Simulation summary

With r²SCAN+D3(BJ)-ATM, we obtain for the Ga(Sn) defect in monoclinic ordered HfSn0.5Ge0.5O4 in Pm (1 in 4) a calculated widest gap near the Fermi level of 3.067 eV and a calculated gap between filled and empty levels of 0.000 eV.
With mTASK, we obtain for 2H delafossite silver aluminium oxide a calculated widest gap near the Fermi level of 2.358 eV and a calculated gap between filled and empty levels of 2.358 eV. Experimentally, AgAlO2 (Pna21) has a band gap of 2.83 eV.
Calculations on the F(i)^{0} defect in trigonal CaF6NaY in P3 (27-atom cell) with PBEsol yield a calculated widest gap near the Fermi level of 6.212 eV and a calculated gap between filled and empty levels of 1.209 eV.
With M08-HX, we obtain for the Mg(i)^{0} defect in monoclinic ordered Mg0.25Zn0.75WO4 in P2 (24-atom cell) (remark: doubtful) a calculated widest gap near the Fermi level of 4.355 eV.
With evGW0@r²SCAN, we obtain for Pb substituting for Te (site 1 of 5) in Ga7Te10 in R32 (1 in 20) a calculated widest gap near the Fermi level of 0.949 eV.
With HSE06, we obtain for the V(O)^{0} defect (next to 1 Hf and 1 Zr) in orthorhombic HfLa2O7Zr in Imma (44-atom cell) a calculated widest gap near the Fermi level of 3.522 eV and a calculated gap between filled and empty levels of 1.751 eV.
With r²SCAN+D3(BJ), we obtain for the W(In) defect in trigonal InSiTe3 in P-31m (1 in 6) a calculated widest gap near the Fermi level of 0.394 eV and a calculated gap between filled and empty levels of 0.394 eV.
With HSE06, we obtain for the Ba(Fr) defect (next to 3 Cl and 3 H) in trigonal Cl2Fr3H in P-3m1 (1 in 12) (remark: doubtful: the cell, or its vacuum, may be too small for this result) a calculated widest gap near the Fermi level of 2.861 eV and a calculated gap between filled and empty levels of 0.184 eV.
With r²SCAN+D3(BJ), we obtain for the P(Se) defect (site 2 of 5) in monoclinic ordered WSe1.25Te0.75 in Cm (20% P) a calculated widest gap near the Fermi level of 0.362 eV and a calculated gap between filled and empty levels of 0.000 eV.
With HSE06, we obtain for the Hg(Ag) defect in monoclinic ordered Cs1.5K0.5AgSb in Pm (1 in 8) (remark: doubtful) a calculated widest gap near the Fermi level of 0.785 eV and a net spin moment of the cell of 1 μB.
Calculations on the V(Co)^{0} defect in a sheet of AgCl3Co (20-atom cell) with r2SCAN (remark: not the ground state) yield a calculated widest gap near the Fermi level of 0.905 eV and a calculated gap between filled and empty levels of 0.000 eV.
With HSE06, we obtain for orthorhombic Cl5FeTl3 in Fmmm (remark: doubtful) a calculated widest gap near the Fermi level of 2.994 eV.
With PBE0, we obtain for Ba2CoSi2O7 in C2/c a calculated widest gap near the Fermi level of 5.289 eV, a calculated gap between filled and empty levels of 5.289 eV and a largest spin moment on one atom of 2.617 μB.
Calculations on Ir substituting for Si in reidite (ZrSiO4) in I41/a (12.5% Ir) with r2SCAN yield a calculated widest gap near the Fermi level of 1.291 eV and a calculated gap between filled and empty levels of 0.478 eV. In experiments on undoped ZrSiO4 (amorphous), the band gap is 6.0 eV.
With vdW-DF2, we obtain for the Li(Mg) defect in orthorhombic ordered Mg0.5Hg0.5Se in Pna2_1 (1 in 8) a calculated widest gap near the Fermi level of 0.754 eV and a calculated gap between filled and empty levels of 0.000 eV.
With LDA, we obtain for Ge substituting for Si in MgCu2SiSe4 in I-42m (1 in 4) a calculated widest gap near the Fermi level of 0.361 eV and a calculated gap between filled and empty levels of 0.361 eV.
Calculations on the Zn(Al) defect in rock-salt aluminium nitride (1 in 16) with BEEF-vdW yield a calculated widest gap near the Fermi level of 4.662 eV and a calculated gap between filled and empty levels of 0.000 eV. Experimentally, undoped AlN (hexagonal, P63mc) has a band gap of 6.3 eV.
With HSE06, we obtain for the Te(S) defect in tetragonal GeS2 (germanium disulphide) in I-42d (5% Te) a calculated widest gap near the Fermi level of 2.973 eV and a calculated gap between filled and empty levels of 2.973 eV. Measurements on undoped GeS2 (amorphous, glass) find an optical gap of 3.2 eV (approximate).
With HISS, we obtain for the N(i)^{0} defect in tetragonal As2Ga4NP in P-4m2 (32-atom cell) a calculated widest gap near the Fermi level of 1.492 eV, a calculated gap between filled and empty levels of 1.492 eV, a net spin moment of the cell of 1 μB and a largest spin moment on one atom of 0.244 μB.
Calculations on the V(K)^{0} defect (site 1 of 2) in monoclinic ordered KTa0.5Nb0.5O3 in Cm (30-atom cell) with DSH (remark: doubtful: the k-mesh, or the interpolation on it, may be too coarse) yield a calculated widest gap near the Fermi level of 3.380 eV. Experimentally, undoped KTa0.5Nb0.5O3 (alloy) has a band gap of 3.6 eV.
Calculations on the Mg(Ag) defect in orthorhombic AgNaO in Cmme (1 in 8) with HSE06 yield a calculated widest gap near the Fermi level of 1.689 eV and a calculated gap between filled and empty levels of 0.000 eV.
Calculations on the Ga(In) defect (next to 4 Sb) in monoclinic ordered In0.5Al0.5As0.25Sb0.75 in Pm (1 in 8) with HSE06 yield a calculated widest gap near the Fermi level of 0.521 eV and a calculated gap between filled and empty levels of 0.521 eV.
With M06-HF, we obtain for rhombohedral O6PbSc2Zr in R3 a calculated widest gap near the Fermi level of 10.73 eV and a calculated gap between filled and empty levels of 10.73 eV.
Calculations on the Au(Cu) defect in stannite Cu2HgSe4Sn in I-42m (1 in 8) with HISS yield a calculated widest gap near the Fermi level of 0.690 eV and a calculated gap between filled and empty levels of 0.690 eV. Measurements on undoped Cu2HgSe4Sn (stannite, I-42m) find a band gap of 0.17 eV (300 K, direct).